Calculated properties

When tetragonal Al2CuPS2 in I-4m2, No. 119 is calculated with B1WC, the calculated VBM–CBM gap is 2.27 eV.

We ran GGA-PBEsol on tetragonal AlPd2 in I4/mmm, No. 139 and found that its calculated VBM–CBM gap is 0.00 eV.

We ran QSGW on KLi2P in R-3m and found that its calculated VBM–CBM gap is 2.19 eV.

We ran LDA on orthorhombic ordered In0.5Ga0.5P in Cmmm, No. 65 (at 1.5 GPa) and found that its calculated VBM–CBM gap is 0.96 eV. When In0.5Ga0.5P (alloy, F-43m) at ambient pressure is measured, the band gap is 1.9 eV (295 K).

When tetragonal Ag2Cl4Zn in I-42m, No. 121 is calculated with HSE, the calculated VBM–CBM gap is 3.85 eV.

When trigonal ordered Cd0.625Hg0.375S in P3m1, No. 156 is calculated with EV93, the calculated VBM–CBM gap is 0.88 eV.

We ran GGA-PBEsol on orthorhombic AgAlMoTi in Pmmm, No. 47 and found that its calculated VBM–CBM gap is 0.00 eV.

When orthorhombic Al2CuIrMo2 in F222, No. 22 is calculated with vdW-DF-cx, the calculated VBM–CBM gap is 0.00 eV.

We ran PBE0 on rhombohedral ordered In0.25Ga0.25Al0.5N in R3m, No. 160 and found that its calculated VBM–CBM gap is 2.90 eV.

When VNi2Ga in P4/mmm is calculated with HSE, the calculated VBM–CBM gap is 0.00 eV.

We ran r²SCAN+SOC on tetragonal Nb3W4 in I4/mmm, No. 139 and found that its calculated VBM–CBM gap is 0.00 eV.

When cubic AlLa3 in Pm-3m, No. 221 is calculated with AM05, the calculated VBM–CBM gap is 0.00 eV. Measurements on it find a band gap of 0 eV (a metal, no gap).

When tetragonal magnesium gallium selenide in P-42m, No. 111 is calculated with HISS, the calculated VBM–CBM gap is 2.71 eV. In the lab, MgGa2Se4 (defect chalcopyrite-like, tetragonal, I-4) shows a band gap of 2.96 eV (powder, 300 K, UV-Vis-NIR diffuse reflectance).

When monoclinic Al2GaMoSc2 in C2/m, No. 12 is calculated with HSE, the calculated VBM–CBM gap is 0.00 eV.

When monoclinic Hg2Mg3S4Se2Zn in Pm, No. 6 is calculated with mBJ, the calculated VBM–CBM gap is 1.55 eV.

When SiGeO4 in P1 is calculated with r²SCANh, the calculated VBM–CBM gap is 6.13 eV.

When monoclinic tellurium(IV) oxide in C2, No. 5 (+1.5% biaxial strain in the (100) plane) is calculated with r²SCAN+SOC, the calculated VBM–CBM gap is 3.39 eV. In the lab, unstrained TeO2 (P41212) shows an optical gap of 3.5 eV.

When orthorhombic sulfur(IV) oxide in Aea2, No. 41 (at 3 GPa) is calculated with PBE0-1/3, the calculated VBM–CBM gap is 5.52 eV.

When tetragonal C4Fe4LaSr3 in I4mm, No. 107 is calculated with GGA-PBEsol, the calculated VBM–CBM gap is 0.00 eV.

We ran r²SCAN+D4 on CuIn2AsTe2 in I-4m2 (remark: doubtful: the gap is so narrow that the bands may be crossed or inverted) and found that its calculated VBM–CBM gap is 0.14 eV.

When monoclinic Ge2PtS4Se2 in Cm, No. 8 is calculated with HISS, the calculated VBM–CBM gap is 1.41 eV.

When Ag2InGa in P4/mmm (on the lattice of Mg2InGa) is calculated with LDA, the calculated VBM–CBM gap is 0.00 eV.

We ran optB86b-vdW on K2BaW2O8 in R-3m and found that its calculated VBM–CBM gap is 4.89 eV.

We ran LDA on rhombohedral NbP2Y in R-3m, No. 166 (on the lattice of YHfP2) and found that its calculated VBM–CBM gap is 0.00 eV.